First-principles data

When HfTaSi2C4 in P3m1 is calculated with WC, the V/N is 12.7 Å^3/atom.
We ran DFT-PBEsol on intermetallic BaPt4Mg in F-43m and found that its density of states within about 0.2 eV of the Fermi energy is 0.807 states/eV per atom, its G_VRH is 43.66 GPa, its Hill Young's modulus E_H is 118.9 GPa, its C11 is 197.8 GPa, its C12 is 116.7 GPa and its C44 is 45.87 GPa.
In the lab, LiNbO3 (R3c) shows a volume of 10.62 Å³/atom (300 K, diffraction). We ran PET-OMAD-S (machine-learned potential) on ferroelectric LiNbO3 in R3c and found that its V/N is 10.5 Å^3/atom.
When intermetallic BaPtZn in P63/mmc (+2% uniaxial strain along [11-20], other dimensions held) is calculated with DFT-HSE06, the calculated band gap E_g is 0.00 eV.
Experiment gives SiS2 (I-42d) at ambient pressure a volume of 21.34 Å³/atom (diffraction). When SiS2 in P3221 (at 3 GPa) is calculated with DFT (LDA), the V/N is 18.9 Å^3/atom.
When the hafnium gallium carbide Hf2GaC in R3m is calculated with DFT-PBEsol, the ρ(300 K) is 18.2 micro-ohm cm.
When intermetallic MgCu2Sn in P4/mmm is calculated with DFT-PBEsol, the enthalpy of formation is -0.05 eV per atom.
We ran B3PW91 on the cesium lithium zirconium fluoride CsLiZrF6 in P312 and found that its V/N is 19.5 Å^3/atom.
When ZnGa2SeS3 in Cm is calculated with DFT-PBEsol, the transverse sound velocity v_t of the polycrystalline aggregate is 2.609 km/s and the Debye temperature Θ_D from the average sound velocity is 312.3 K.
We ran DFT-PBEsol on ordered Al0.75In0.25Se in Pm-3m and found that its lowest zone-centre optic mode frequency (negative when imaginary) is 57.16 1/cm.
When Ga2AlNP2 in P3m1 (+2% biaxial strain in the (0001) plane) is calculated with DFT-r2SCAN, the strain along the (0001) plane normal is -0.880 %.
We ran PBEsol+D3(BJ) on GaAl2P2As in P3m1 (+2% uniaxial strain along [11-20]) and found that its E_strained − E_unstrained is 2.988 meV/atom and its stress along the uniaxial loading direction (positive for tension) is 2.311 GPa.
When the zirconium tin sulfide ZrSn3S8 in R-3m is calculated with DD-r2SCANH, the calculated min. direct gap is 1.895 eV.
We ran DFT-PBEsol on intermetallic NbAuAl2 in P4/mmm (+2% biaxial strain in the (100) plane, other dimensions held) and found that its density of states within about 0.2 eV of the Fermi energy is 0.352 states/eV per atom, its ⟨v_F⟩ is 4.754 10⁵ m/s, its E_strained − E_unstrained is 12.91 meV/atom and its average in-plane stress (tensile positive) is 6.181 GPa.
We ran PET-MAD-S 1.6 (machine-learned potential) on the francium zinc arsenide Fr4ZnAs2 in R-3m and found that its C44 is 1.95 GPa, its maximum zone-centre vibrational frequency of the computational cell is 342.2 1/cm, its ν (Hill average) is 0.395, its longitudinal wave speed c_L in a polycrystal is 1.925 km/s, its transverse sound velocity v_t of the polycrystalline aggregate is 0.802 km/s and its Debye temperature Θ_D from the average sound velocity is 75.38 K.
When the cesium zinc arsenide CsZnAs in P-6m2 is calculated with DFT-PBEsol, the electron band mass is 0.05 m_0.